Simulation summary

W3MoS2Se6 (P3m1), -2.4% uniaxial strain along [11-20]
functional: PET-OMat-S+D3(BJ) (machine-learned potential)
volume: 19 Å³/atom

ZnMn2CdSe4 (Pm, #6)
functional: MACE-MPA-0 (machine-learned potential)
volume: 27 Å³/atom

NbBiO4 (I-4m2, #119)
functional: r²SCAN
volume: 16 Å³/atom
lab value: NbBiO4 (P-1): volume = 13.55 Å³/atom (diffraction)

Sc5Lu3Te (P-62m, #189)
functional: r²SCAN
volume: 26 Å³/atom

ordered Ge0.5Si2.5N4 (I-4, #82)
functional: PET-MAD-S 1.6 (machine-learned potential)
volume: 10 Å³/atom

InFe3O6 (R3), +1.5% biaxial strain in the (0001) plane
functional: GGA-PBEsol
volume: 11 Å³/atom

VTaNa2O6 (P4/mmm, #123)
functional: PBE+U
volume: 12 Å³/atom

ZrTa2TiSi4 (Pmmm), at 3 GPa
functional: PET-OMat-S (machine-learned potential)
volume: 16 Å³/atom

ordered In0.75Ga0.25P (P-43m, #215)
functional: GGA-PBEsol
volume: 24 Å³/atom

ordered Al0.25In0.75P (P-43m, #215)
functional: GGA-PBEsol
volume: 24 Å³/atom

ordered Cd0.5Zn0.5O (Cm, #8), -3% biaxial strain parallel to (001)
functional: GGA-PBEsol
volume: 13 Å³/atom

PtCoFe2 (Amm2, #38), -1.5% uniaxial deformation along [001]
functional: EAM (force field)
volume: 12 Å³/atom

RuTiSrBaO6 (P4mm, #99), -0.75% biaxial strain parallel to (110)
functional: GGA-PBE
volume: 13 Å³/atom

ordered W0.5Mo0.5 (Cmmm, #65)
functional: r²SCAN
volume: 16 Å³/atom

ordered GaTe0.5Se0.5 (P-6m2, #187)
functional: PBE+D3(BJ)
volume: 27 Å³/atom

SnCs4S4 (P-43m, #215), +2.4% biaxial strain parallel to (001)
functional: GGA-PBEsol
volume: 38 Å³/atom

AlGaCu2O4 (P-3m1, #164), -1% biaxial strain parallel to (0001)
functional: GGA-PBEsol
volume: 10 Å³/atom

ordered Mo0.5W0.5N (P-6m2, #187)
functional: PET-MAD-S 1.6 (machine-learned potential)
volume: 10 Å³/atom

NbNaO3 (Amm2, #38)
functional: GGA-PBE
volume: 13 Å³/atom
lab value: NbNaO3 (Pbcm): volume = 11.89 Å³/atom (diffraction)

NiPdFeMn (Pmm2, #25)
functional: DFT-LDA
remark: doubtful
volume: 12 Å³/atom

LiCuO (I4/mmm)
functional: PW91
volume: 12 Å³/atom
lab value: volume = 11.50 Å³/atom (diffraction)

Al8Ni4Co3Rh (P4/mmm, #123)
functional: DFT-LDA
volume: 11 Å³/atom

C14 Mg2Y
functional: SevenNet-0 (machine-learned potential)
volume: 26 Å³/atom
lab value: volume = 25.47 Å³/atom (diffraction)

LiNi4Au2Cd (Pmmm)
functional: PET-OMat-S (machine-learned potential)
volume: 14 Å³/atom

W2CSi (R-3m, #166)
functional: PET-OMAD-S (machine-learned potential)
volume: 12 Å³/atom

ordered Ga0.25Al0.75N (P3m1, #156), -1.6% uniaxial deformation along [0001]
functional: WC
volume: 11 Å³/atom

AlGaIn2N4 (I-42m, #121)
functional: PET-MAD-S 1.6 (machine-learned potential)
volume: 13 Å³/atom

bct Sn (I4/mmm, #139)
functional: DFT-LDA
volume: 26 Å³/atom
lab value: volume = 29.51 Å³/atom (diffraction)

Ni
functional: GGA-PBE
volume: 11 Å³/atom
lab value: volume = 10.94 Å³/atom (293 K, diffraction)

2H-WSSe
functional: CHGNet 0.3.0+D3(BJ) (machine-learned potential)
volume: 19 Å³/atom

bcc Fe
functional: GGA-PBE
volume: 11 Å³/atom
lab value: volume = 11.78 Å³/atom (298 K, diffraction)

B2 GaCo, -1.6% uniaxial deformation along [111]
functional: GGA-PBEsol
volume: 12 Å³/atom
lab value: unstrained GaCo (Pm-3m): volume = 11.98 Å³/atom (diffraction)